Calculated properties

Task: estimate the r²SCAN result for In2NpBr3F3 (Imm2).
Answer: volume 23 Å³ per atom

Q: What does r²SCAN give for La<sub>3</sub>Mn<sub>4</sub>Sn<sub>4</sub> (Immm)?
A: The volume is 25 Å³ per atom.

Task: estimate the r²SCAN result for NaTlMg2Cl8 (P2/m).
Answer: volume 24 Å³ per atom

Q: What does r²SCAN give for Sc3IrO (R-3c)?
A: The volume is 16 Å³ per atom.

Q: What does r²SCAN give for beta-uranyl sulfate (P2<sub>1</sub>/c)?
A: The volume is 16 Å³ per atom.
In the lab, it shows a volume of 15.08 Å³/atom (diffraction).

Q: What does r²SCAN give for BaZnIn3 (I4mm)?
A: The volume is 27 Å³ per atom.

Task: estimate the r²SCAN result for Ag<sub>4</sub>Ba<sub>3</sub>Mg<sub>7</sub> (C2/m).
Answer: volume 27 Å³ per atom

Task: estimate the r²SCAN result for Fe<sub>5</sub>Ni<sub>6</sub>Zn (Immm).
Answer: volume 11 Å³ per atom

Task: estimate the r2SCAN+rVV10 result for BrF<sub>6</sub>O<sub>2</sub>Sb (P2/c).
Answer: volume 15 Å³ per atom
Experimentally, it has a volume of 15.33 Å³/atom (100 K, diffraction).

Q: What does r²SCAN give for Sr2RhC2 (P-3m1)?
A: The volume is 21 Å³ per atom.

Task: estimate the r²SCAN result for CSSc<sub>4</sub>Se<sub>2</sub> (P2/m).
Answer: volume 18 Å³ per atom

Task: estimate the r²SCAN result for GaGeRu<sub>2</sub> (P4/mmm).
Answer: volume 13 Å³ per atom